Calculated properties

According to HSE06, Rb2Pt2CuAg (Pmmn) has a calculated direct gap Eg^dir of 0.22 eV and a calculated fundamental gap including spin–orbit effects of 0.00 eV. At the r²SCAN+rVV10 level, PdSiSe (P213) shows an average volume per atom of 17.6 Å3/atom. According to r2SCAN, Cr3Se4 (Fd-3m) has a maximum local magnetic moment of 3.40 μ_B, a μ0M of 0.78 T, an absolute spin polarisation at the Fermi level of 100 % and an energy advantage of parallel spin alignment over the best alternative arrangement of 68 meV per magnetic atom. In the lab, Cr3Se4 (C2/m) shows an ordered moment of 4 μB (for Cr, 4.2 K, Cr I site). According to r2SCAN, NaTi2Ta4Bi2 (I4/mmm) has an average volume per atom of 20.7 Å3/atom. At the r2SCAN level, the (001) Y3Zr2Sn2Sb surface (P4/nmm) shows a ΔE_ads of undissociated CH4 at the r²SCAN level of -0.15 eV. At the the study of a defect (r²SCAN, along one configuration coordinate) level, a Li atom occupying a Zn lattice site (Li_Zn) in CuMg4Zn12Be2AlTe20 (I-4) shows a room-temperature linewidth of the acceptor emission band of 0.19 eV. At the r2SCAN level, Be4Al6O12S (I-43m) shows a formation enthalpy of -2.91 eV per atom. At the r²SCAN+rVV10 level, the (110) RbBaPdTaO6 surface (F-43m) shows a work function φ of 5.84 eV. According to r²SCAN+rVV10, zincblende BP has a D_calc of 2.98 g/cm3, an energy relative to the most stable decomposition products of -305 meV per atom and a cohesive energy of the solid of 5.42 eV per atom. When it is measured, the density is 2.89 g/cm³ and the cohesive energy is 984 kJ/mol, or 5.1 eV per atom (heats of formation). According to r²SCAN+U, NbVO4 (P21/c) has a net magnetic moment μ of 0.00 μB per atom. According to HSEsol, Mg4Al6O12Te (I-43m) has a formation enthalpy of -2.95 eV per atom. At the RPA on RPBE's orbitals, for r²SCAN+rVV10's lowest face level, L12-ordered Cu3Ag shows a surface energy γ (RPA) of 1.53 J/m². At the r²SCAN+rVV10 level, NaGe10MoTe8Se4 (P3m1) shows a maximum local magnetic moment of 2.06 μ_B, a μ0M of 0.06 T and an energy advantage of parallel spin alignment over the best alternative arrangement of 2 meV per magnetic atom. According to r2SCAN, FeCo5Si2 (P4/mmm) has a maximum local magnetic moment of 2.99 μ_B, a μ0M of 1.32 T, an absolute spin polarisation at the Fermi level of 15 % and an energy advantage of parallel spin alignment over the best alternative arrangement of 81 meV per magnetic atom. At the r2SCAN level, RaAgAuGeS4 (P21) shows a D_calc of 5.93 g/cm3, an energy relative to the most stable decomposition products of 1 meV per atom and a cohesive energy of the solid of 3.80 eV per atom. At the r2SCAN level, the (210) surface of BaSrSn2Se3S (P21) shows a surface energy of 0.27 J/m². At the an optimally tuned hybrid (PBE-based) level, HgAl2S4 (Pc) shows a tuned short-range exact-exchange mixing parameter of 32.5 % and a Wannier spread Ω of the orbital used for tuning of 1.96 Å². At the r²SCAN+rVV10 level, MgF2 (P-3m1) shows an average volume per atom of 11.6 Å3/atom. Experimentally, MgF2 (P42/mnm) has a volume of 10.88 Å³/atom (diffraction). According to r2SCAN, Cs2Li2CuGaSe4 (C222) has an electronic contribution to the dielectric constant from r2SCAN of 4.70. At the HSEsol level, SrCu2SnSe4 (Ama2) shows an average volume per atom of 24.3 Å3/atom. At the r2SCAN level, the (113) PrNiRhAs2 surface (P4/nmm) shows a surface energy of 1.15 J/m². According to B3LYP, Pt7RhO15Cl (R3) has an average volume per atom of 10.5 Å3/atom. At the r2SCAN level, Pd9Zn3B (P-3m1) shows a net magnetic moment μ of 0.00 μB per atom. At the r2SCAN level, the (0001) surface of Zr3ON (R-3) shows a surface energy of 1.79 J/m². At the PBEsol level, the (001) SrHfZrOs3PtAl2 surface (Pmmn) shows a work function φ of 2.56 eV. At the r2SCAN level, In3GaN4 (I-42m) shows a formation enthalpy of -0.20 eV per atom. At the r2SCAN level, Ca2Hf3O8 (C2/m) shows a formation enthalpy of -3.63 eV per atom. According to r2SCAN, the (100) Ag3GeO4 surface (P-43n) has a surface energy of 0.60 J/m². At the band alignment (HSE06, as a correction to r²SCAN) level, the (010) LaTaO4 surface (C2/c) (against: SiC) shows a CBO with respect to cubic SiC (HSE06) of 2.09 eV, a HSE06 valence band offset (hole barrier) from cubic SiC of 1.34 eV and a lower of the HSE06 electron and hole injection barriers from cubic SiC at the lowest-energy surface of 1.34 eV. According to G₀W₀@r²SCAN, with the vacuum from r²SCAN, the (110) ZnAl2GeN4 surface (I-42m) has an electron affinity χ of the lowest-energy surface from G_0W_0 of 2.88 eV and an ionisation energy of the most stable surface (G₀W₀) of 7.51 eV. According to r²SCAN+U, NiNb7V7AsO32 (P1) has a D_calc of 5.34 g/cm3 and an energy relative to the most stable decomposition products of 40 meV per atom. According to r²SCAN+rVV10, V13S27 (P21) has an average volume per atom of 18.7 Å3/atom.